Simulation summary

4H-Ge (P63/mmc), +1.8% shear strain between [1-100] and [11-20] | Tersoff (force field) | strain energy 1.343 meV per atom | shear stress 1.050 GPa
In5Cl9 (R-3c), ε_biax = +1.2% in the (0001) plane | PET-OMAD-S (machine-learned potential) | strain energy 0.774 meV per atom | half-trace of the in-plane stress tensor (compression negative) 0.380 GPa
SnGe3 (P-3m1), ε_biax = -0.8% in the (0001) plane | PET-OMat-S (machine-learned potential) | lowest Γ-point phonon frequency excluding acoustic modes (imaginary reported as negative) 34.63 cm^-1
HfZrSn2S8, 2D form, lattice fixed to that of HfZrSn2Se8 | PBEsol | average nearest-neighbor distance 2.560 Å | height difference Δz between the highest and lowest atoms 2.806 Å | average distance from the S site to its 3 nearest neighbors 2.591 Å
Sc3AlN4 (C2/m), shear strain of +6.75% between the [100] and [010] directions | PBE | strain energy 19.56 meV per atom | shear stress 8.680 GPa
BaSc2ZrO6 (R32) | rigid-ion Morse (force field) (remark: without LO-TO splitting) | highest Γ-point phonon frequency 850 cm^-1
NbW3Se8 (Imm2), shear strain of +4.5% between the [001] and [010] directions | PBE+D3(BJ) | average nearest-neighbor distance 2.540 Å | shortest Se–neighbor distance in the first coordination shell 2.529 Å | maximum first-shell bond length around selenium 2.587 Å
α-WC | MACE-MPA-0 (machine-learned potential) | C44 231.2 GPa | ν (Hill average) 0.280 | polycrystalline longitudinal sound velocity 7.260 km/s | shear sound speed (polycrystalline) 4.013 km/s | Θ_D (elastic) 613.2 K [lab value: C44 = 328 GPa (single crystal), Poisson's ratio = 0.22 (hexagonal), longitudinal speed of sound = 6655 m/s, transverse speed of sound = 4.4 km/s (ceramic, 98.5% dense, sound velocity measurement), Debye temperature = 493 K (calorimetric)]
FeNiCdZn (Pmm2), ε_biax = -2.4% in the (001) plane | revPBE | density of states N(E) averaged over approximately E_F ± 0.2 eV 0.595 states/eV per atom | mean Fermi velocity ⟨v_F⟩ 3.583 10⁵ m/s | spin polarization near the Fermi level -47.87 % | largest atomic spin magnetic moment 2.682 μB
MgZn5O6 (Cm), ε_biax = -2.4% in the (001) plane | rigid-ion Morse (force field) | volume 11.5 Å^3/atom
SnZrSi2O8 (P3m1) | PBEsol | m_e* 1.29 m0
In2GaP3 (I-4m2) | PBE | C33 98.52 GPa | C44 46.56 GPa | ν (Hill average) 0.263 | empirical Vickers hardness estimate 5.451 GPa | polycrystalline longitudinal sound velocity 5.032 km/s | shear sound speed (polycrystalline) 2.854 km/s